Formula  Space group  Functional  Remark  E_f [eV/atom]  observed
calcium gallium nitride (CaGaN)  P4/nmm  DFT (LDA)  doubtful: it includes the strain energy of another functional's geometry  -0.97  -
titanium niobium molybdenum nitride (Ti2NbMoN4)  Cmmm  DFT-PBEsol  -  -1.32  -
PtHg2  P4/mmm  DFT (r2SCAN)  -  -0.08  formation enthalpy = -44.4 kJ/mol, or -0.1534 eV/atom (quoted)
intermetallic MoRhAl2  P4/mmm  DFT-PBEsol  -  -0.50  -
tantalum molybdenum nitride (TaMoN2)  P63/mmc  DFT-PBEsol  -  -0.95  -
CsAu3Te2  P-3m1  MS2  doubtful: it includes the strain energy of another functional's geometry  -0.31  -
15R-SiC  R3m  DFT-PBEsol  -  -0.27  formation enthalpy = -65.6 kJ/mol (15R, 298 K)
TiHfCN  P4/mmm  DFT-PBEsol  -  -1.49  -
InGaNSb  R3m  MACE-MPA-0 (machine-learned potential)  -  0.09  -
zirconium ruthenium carbide (Zr2RuC)  P63/mmc  DFT-PBEsol  -  -0.51  -
fluorite-type AuGa2  -  DFT (r2SCAN)  -  -0.25  -
niobium aluminum carbide (NbAlC2)  P3m1  PET-OMat-S (machine-learned potential)  -  0.02  -